Simulation summary

SevenNet-0+D3(BJ) (machine-learned potential) predicts that Zr2PdS6 (#2) (remark: doubtful: it relaxed to a cell whose proportions differ from the given one's by over 8%) has an average volume per atom of 19 Å^3/atom.

rev-vdW-DF2 predicts that Sn2TiS3Te3 (P3m1) (remark: doubtful: two programs disagree under rev-vdW-DF2) has an average volume per atom of 26 Å^3/atom.

PET-OMat-S (machine-learned potential) predicts that VSn4 (I-42m) has an average volume per atom of 25 Å^3/atom.

PBEsol gives Fe4Pt2Au3 (Imm2) an average volume per atom of 14 Å^3/atom.

AM05 gives Y4SnGeSe2 (#10) an average volume per atom of 25 Å^3/atom.

BEEF-vdW predicts that Ti2FeIr2CuGa2 (#115) has an average volume per atom of 14 Å^3/atom.

PET-OMat-S+D3(BJ) (machine-learned potential) gives ordered Mo0.25W0.75S2 (#44) an average volume per atom of 18 Å^3/atom.

PBEsol predicts that Co2GaGe (#225) has an average volume per atom of 12 Å^3/atom.

SevenNet-l3i5 (machine-learned potential) predicts that Pb3Hg2S5 (#12) has an average volume per atom of 26 Å^3/atom.

HSE06 predicts that LaTlSeTe (#187) has an average volume per atom of 35 Å^3/atom.

SCAN predicts that Nb4W5 (#164) has an average volume per atom of 17 Å^3/atom.

r2SCAN predicts that BeMn3Te4 (#115) has an average volume per atom of 29 Å^3/atom.

PET-MAD-S 1.6 (machine-learned potential) gives Sc2Cu2In (P4/mbm) an average volume per atom of 18 Å^3/atom.

r2SCAN predicts that GeSi6C (Amm2) (-1.5% uniaxial strain along [001]) has an average volume per atom of 18 Å^3/atom.

PET-MAD-S 1.6 (machine-learned potential) predicts that InAl7As7P (Cm) (at 2 GPa) has an average volume per atom of 23 Å^3/atom.

Experiment gives PbI2 (P-3m1) a volume of 41.79 Å³/atom (diffraction). LDA predicts that 2H-lead iodide has an average volume per atom of 39 Å^3/atom.